Na2Tl4(CO3)3 in Cm was studied in r²SCAN, where its volume equals 18.5 Å3/atom.
As measured, PdRb2I6 (Fm-3m) has a volume of 38.87 Å³/atom (diffraction). PdRb₂I₆ in #87 was studied in HSEsol, where its volume equals 38.0 Å3/atom.